Benchmark for La3Ni2O6 (I4/mmm)

### Lattice constant c
| source | value | notes |
|---|---|---|
| experiment | 19.315 Å | 298 K, diffraction |
| r2SCAN | 19.5 Å | calculated |
| PBEsol | 19.36 Å | calculated |

### Volume
| source | value | notes |
|---|---|---|
| experiment | 13.83 Å³/atom | 298 K, diffraction |
| SevenNet-0 (machine-learned potential) | 14.06 Å³/atom | calculated |
| PBE | 14.03 Å³/atom | calculated |
| vdW-DF3-opt2 | 13.67 Å³/atom | calculated |
| MACE-MPA-0 (machine-learned potential) | 14.63 Å³/atom | calculated |
| r2SCAN | 13.73 Å³/atom | calculated |
| PET-MAD-S 1.6 (machine-learned potential) | 13.57 Å³/atom | calculated |
| PBEsol | 13.36 Å³/atom | calculated |
| PET-OMat-S (machine-learned potential) | 14.19 Å³/atom | calculated |
| r2SCAN+U | 13.85 Å³/atom | calculated |
| BEEF-vdW | 14.18 Å³/atom | calculated |
| HSEsol | 13.29 Å³/atom | calculated |
| HSE06 | 13.67 Å³/atom | calculated |

### Lattice constant a
| source | value | notes |
|---|---|---|
| experiment | 3.969 Å | 298 K, diffraction |
| PBEsol | 3.897 Å | calculated |
| r2SCAN | 3.932 Å | calculated |